First-principles data

formula & space group & system & functional & remark & result & observed \\
\hline
BaZn$_{3}$V$_{2}$O$_{8}$(OH)$_{2}$ & R$\bar{3}$m & - & HSE06 & - & calculated smallest valence-to-conduction band separation at the same k-point 4.84 eV & - \\
La$_{2}$Bi$_{3}$Te$_{3}$I$_{9}$ & Cm & - & r2SCAN & - & calculated smallest valence-to-conduction band separation at the same k-point 1.94 eV & - \\
Na$_{3}$InSiS$_{4}$ & P2$_{1}$ & - & HSE06 & - & calculated smallest valence-to-conduction band separation at the same k-point 3.10 eV & - \\
lanthanum silver titanium oxide (LaAgTi$_{2}$O$_{6}$) & Fm$\bar{3}$m & - & HSE06 & - & calculated smallest valence-to-conduction band separation at the same k-point 3.03 eV & - \\
KNa2AgO2 & Pnnm & - & HSE06 & - & calculated smallest valence-to-conduction band separation at the same k-point 3.25 eV & - \\
hafnium sulfide (HfS$_{3}$) & P2$_{1}$/m & - & r2SCAN+rVV10 & - & calculated smallest valence-to-conduction band separation at the same k-point 1.50 eV & HfS3 (monoclinic ZrSe3-type, P21/m): smallest direct gap 2.3 eV (nanostructure, UV-vis-NIR absorption) \\
bismuth chloride (BiCl$_{3}$) & P6$_{3}$/m & no spin & r2SCAN+rVV10 & - & calculated smallest valence-to-conduction band separation at the same k-point 3.69 eV & - \\
LiCeNS & P4/nmm & - & HSE06 & - & calculated smallest valence-to-conduction band separation at the same k-point 2.44 eV & - \\
lithium aluminum oxide (LiAlO$_{2}$) & P4$_{1}$2$_{1}$2 & - & HSE06 & - & calculated smallest valence-to-conduction band separation at the same k-point 6.55 eV & - \\
BaPb$_{2}$BrF$_{5}$ & P4/nmm & - & HSE06 & - & calculated smallest valence-to-conduction band separation at the same k-point 4.49 eV & - \\
Ruddlesden-Popper Ba$_{3}$Zr$_{2}$S$_{7}$ & I4/mmm & - & HSE06 & - & calculated smallest valence-to-conduction band separation at the same k-point 1.57 eV & Ba3Zr2S7 (P42/mnm): band gap 1.28 eV (single crystal, 295 K, photoluminescence peak) \\
Li$_{2}$B$_{4}$O$_{7}$ & P$\bar{1}$ & - & HSE06 & - & calculated smallest valence-to-conduction band separation at the same k-point 7.47 eV & Li2B4O7 (I41cd): optical gap 7.3 eV (absorption edge) \\
AlBr$_{2}$F & Cmc2$_{1}$ & - & HSE06 & - & calculated smallest valence-to-conduction band separation at the same k-point 5.73 eV & - \\
ThNCl & P4/nmm & - & HSE06 & - & calculated smallest valence-to-conduction band separation at the same k-point 3.87 eV; calculated band gap with SOC 3.49 eV & band gap 3.79 eV (UV-vis diffuse reflectance) \\
CuHgSBr & Pmma & - & HSE06 & - & calculated smallest valence-to-conduction band separation at the same k-point 1.95 eV & - \\
BaNd2ZnO5 & I4/mcm & - & HSE06 & 4f levels left out & calculated smallest valence-to-conduction band separation at the same k-point 4.73 eV & - \\